Computed values

formula & space group & functional & result & lab value \\
\hline
Au$_2$CuTa & No. 99 & MS-PBEl & calculated band gap 0.0 eV & - \\
MgO$_3$Si & No. 155 & GGA-PBEsol & lowest optical phonon at the zone centre (negative if imaginary) 220.6 cm⁻¹; mean electronic relative permittivity 3.263; mean linear thermal expansion coefficient at 300 K 6.541 10⁻⁶/K; thermal expansion coefficient across the c axis at 300 K 7.077 10⁻⁶/K; thermal expansion coefficient along the c axis at 300 K 5.468 10⁻⁶/K; mean Grüneisen parameter at 300 K 1.376 & MgO3Si (Pbca): electronic permittivity 2.76 (along a, 60 K, polarised infrared reflectance), linear thermal expansion coefficient 9.6 10⁻⁶/K (along c, 293 K, diffraction); MgO3Si (orthoenstatite, Pbca): linear thermal expansion coefficient 12 10⁻⁶/K (mean up to 1000 C, approximate); MgO3Si (orthorhombic): Grüneisen parameter 0.926 (298 K, from measured expansion, bulk modulus and heat capacity) \\